[BLYP] ordered Ga0.25Al0.75N in P-4m2: atomic volume = 11 A^3/atom
[DFT-PBE] Al4AgNi3 in Cmmm: mean density of states in a window of roughly ±0.2 eV centred on E_F = 0.341 states/eV per atom
[DFT (r2SCAN)] eta-Sn4Au in Ccce, on the lattice of PtSn4 (remark: doubtful): mean density of states in a window of roughly ±0.2 eV centred on E_F = 0.403 states/eV per atom
[DFT-PBE] rock-salt PbTe in Fm-3m: calculated energy band gap = 0.8 eV; vs expt.: band gap = 0.32 eV (rock salt, 300 K, earlier experiment)
[DFT-PBE] SrAsFeSnO6 in R3: maximum atom-resolved spin moment = 3.938 Bohr magnetons
[MACE-MPA-0 (machine-learned potential)] InGa3As3Bi in Amm2: atomic volume = 28 A^3/atom
[HSE06@PBE] NbTaLi2O6 in R3: calculated lowest direct bandgap = 5.476 eV
[PBE0] Al2PAs in P-4m2, +5.4% shear strain between [100] and [001]: calculated energy band gap = 2.4 eV
[DFT-PBEsol] Si3GeSn2 in I-4m2, +4.5% shear strain between [001] and [110]: energy relative to the unstrained structure = 8.242 meV/atom, σ_shear = 2.342 GPa
[DFT-PBE] SnCdO3 in R32: lowest Γ-point phonon frequency excluding acoustic modes (imaginary reported as negative) = 74.55 cm-1
[DFT-PBE] BiSbS3, sheet: electron affinity χ = 5.2 eV
[DFT (LDA)] SnSSe in R3m (remark: doubtful: it relaxed to a cell whose proportions differ from the given one's by over 8%): atomic volume = 22 A^3/atom
[revPBE+D3(BJ)] ordered Hg0.75Cd0.25 in P6_3/mmc, on the lattice of Ag3Cd (remark: doubtful): mean density of states in a window of roughly ±0.2 eV centred on E_F = 0.256 states/eV per atom
[PET-OMat-S (machine-learned potential)] ordered Zr0.25Ti0.75Si in Cmc2_1, +1.5% biaxial strain in the (100) plane: energy relative to the unstrained structure = 5.339 meV/atom, half-trace of the in-plane stress tensor (compression negative) = 3.585 GPa
[MACE-MPA-0 (machine-learned potential)] Co3Cr3Ge2 in P-6m2: elastic constant C44 = 46.27 GPa
[PET-OMAD-S (machine-learned potential)] Tl2MgC2 in P-3m1: ΔE_f = 1.3 eV atom⁻¹